According to GGA-PBEsol, Cd3TeO6 [P2_1/c, monoclinic] (+3% biaxial strain in the (010) plane) has a harmonic average of the effective mass of holes over crystal directions of 2.316 m0 and a mean in-plane stress (negative in compression) of 4.977 GPa. At the GGA-PBE level, monoclinic Fe3Se4 [C2/m, monoclinic] (spins ferromagnetic) shows a formation enthalpy of -0.22 eV per atom. In experiments on Fe3Se4 (C2/m), the formation enthalpy is -50.7 kcal/mol (298 K). According to GGA-PBEsol, ordered W0.125Mo0.875N [P-6m2, hexagonal] (-0.5% uniaxial strain along [0001]) has a strain averaged over the two transverse directions of 0.124 %. According to PBEsol+D3(BJ), ordered InTe0.5Se0.5 [R3m, rhombohedral] (remark: doubtful: the gap is so narrow that the bands may be inverted) has an effective mass of electrons of 0.07 m0. At the MACE-MPA-0+D3(BJ) (machine-learned potential) level, MgCd2ZnTe4 [P3m1] shows a C44 of 10.02 GPa. At the PET-OMat-S (machine-learned potential) level, HgCd2S2Se [P3m1, trigonal] shows a V/N of 27.6 Å³/atom. According to MACE-MPA-0 (machine-learned potential), RuNbN [P3m1] (remark: doubtful: it relaxed to a cell whose proportions differ from the given one's by over 8%) has a C44 of 61.32 GPa, a Voigt-Reuss-Hill Poisson ratio ν_VRH of 0.414, a speed of sound (longitudinal, polycrystalline) of 5.315 km/s, a vt (polycrystal) of 2.038 km/s and a Debye temperature (elastic) of 297.7 K. According to GGA-PBE, Nb7MoN8 [Pmm2, orthorhombic] (+1.6% biaxial strain in the (010) plane) has a D(E) averaged from about 0.4 eV below to about 0.4 eV above EF of 0.262 states/eV per atom, a strain energy of 10.99 meV per atom and a mean in-plane stress (negative in compression) of 10.27 GPa. At the GGA-PBEsol level, γ-TaNO (+2% biaxial strain in the (001) plane) shows a first-shell Ta bond distance (max.) of 2.391 Å and a strain component in the direction normal to (001) of -1.058 %. At the PET-OMat-S (machine-learned potential) level, Ca2MgPdZn [Imm2, orthorhombic] shows a formation enthalpy of -0.45 eV per atom. According to LDA, Ge [Ia-3, cubic] has a D(E) averaged from about 0.2 eV below to about 0.2 eV above EF of 0.201 states/eV per atom. At the GGA-PBE level, NiCuAl2 [P4/mmm, tetragonal] (+3.6% biaxial strain in the (001) plane) shows a frequency of the lowest Γ-point optical mode (negative values denote imaginary frequencies) of 137.7 cm^-1. According to PBE+D3, Cd4SSeTe2 [Pm, monoclinic] (at 0.5 GPa) (remark: doubtful) has a harmonic average of the effective mass of holes over crystal directions of 0.136 m0. At the MACE-MPA-0 (machine-learned potential) level, BaPbHf2O6 [Amm2, orthorhombic] shows a V/N of 14.8 Å³/atom. According to HSE06@PBE, Hf4SSe7 [P3m1] (+1% biaxial strain in the (0001) plane) has a theoretical energy band gap of 1.34 eV. According to GGA-PBE, GaAs [P6_3mc, hexagonal] (on the lattice of GaP) (remark: doubtful) has a static dielectric constant of 13.1. Experiment gives unstrained GaAs (zincblende, F-43m) a static permittivity of 13.1 (298 K). At the LDA level, KLaSn2O6 [I-42m, tetragonal] shows a V/N of 12.8 Å³/atom. According to PET-OMat-S (machine-learned potential), Pd4InBi [P-6m2, hexagonal] (at 8 GPa) has a V/N of 17.1 Å³/atom. At the PET-OMAD-S (machine-learned potential) level, InGa2N3 [Cmc21] (-0.5% uniaxial strain along [100]) shows a strain energy of 0.224 meV per atom and a σ (uniaxial, tension positive) of -1.136 GPa. According to GGA-PBEsol, B2 TiRu has a D(E) averaged from about 0.2 eV below to about 0.2 eV above EF of 0.254 states/eV per atom and a mean Fermi speed of 7.322 10⁵ m/s. At the GGA-PBE level, a sheet of TiVO4 (+1.6% biaxial strain in its plane) shows a D(E) averaged from about 0.2 eV below to about 0.2 eV above EF of 0.590 states/eV per atom, a spin polarization near the Fermi level of 99.95 % and a maximum atom-resolved spin moment of 0.947 μ_B. At the GGA-PBEsol level, TiO2(B) [C2/m, monoclinic] (+1.5% biaxial strain in the (001) plane) shows a theoretical Eg (direct) of 2.863 eV. Experiment gives unstrained TiO2 (anatase, I41/amd) a smallest direct gap of 3.5 eV. At the AM05 level, cubic SrF2 [Fm-3m] shows a frequency of the lowest Γ-point optical mode (negative values denote imaginary frequencies) of 204.1 cm^-1, an orientationally averaged electronic relative permittivity εr,∞ of 2.245, a directionally averaged long-wavelength refractive index of 1.498 and a birefringence Δn (ne − no) of 0.000. Experiment gives SrF2 (Fm-3m) an electronic permittivity of 2.07 (on a single crystal) and a refractive index of 1.5 (at 200 nm). At the r²SCAN level, NiRu [P4/mmm] shows a D(E) averaged from about 0.2 eV below to about 0.2 eV above EF of 1.228 states/eV per atom, a mean Fermi speed of 4.079 10⁵ m/s, a modulus of rigidity (Hill average) of 123.8 GPa, a Hill-averaged Young's modulus of 323.1 GPa, a C11 of 408.4 GPa and a C12 of 217.1 GPa. According to MS2, ZrNbCN [R3m, rhombohedral] has a D(E) averaged from about 0.2 eV below to about 0.2 eV above EF of 0.322 states/eV per atom and a mean Fermi speed of 6.877 10⁵ m/s. According to r²SCAN, beta-tin Si [I41/amd] (+1.2% uniaxial strain along [110]) has a V/N of 15.3 Å³/atom. Experiment gives unstrained Si (Fd-3m) a volume of 20.02 Å³/atom (300 K, diffraction). According to PBE+D3(BJ), ordered GaTe0.5Se0.5 [P-6m2, hexagonal] has a modulus of rigidity (Hill average) of 17.74 GPa, a Hill-averaged Young's modulus of 44.41 GPa, a C11 of 79.11 GPa, a C12 of 21.73 GPa, a C13 of 12.58 GPa and a C33 of 36.99 GPa. According to GGA-PBE, Sr2NbTiO6 [P4/mmm, tetragonal] (+4.5% biaxial strain in the (001) plane, other dimensions held) has a D(E) averaged from about 0.2 eV below to about 0.2 eV above EF of 0.235 states/eV per atom. According to bond-order (force field), ordered Cd0.5Zn0.5Te [R3m, rhombohedral] (-2.25% biaxial strain in the (0001) plane, other dimensions held) (remark: without LO-TO splitting) has a top zone-centre optical mode of 238 cm^-1. At the r²SCAN level, Cs4HgNi3F12 [Cmmm] shows a maximum atom-resolved spin moment of 1.770 μ_B. According to GGA-PBE, BaMgF2Br2 [Cm, monoclinic] has an effective mass of electrons of 0.48 m0. At the GGA-PBEsol level, Co3PtNi3 [R3m, rhombohedral] shows a net magnetization of 1.01 Bohr magnetons per atom.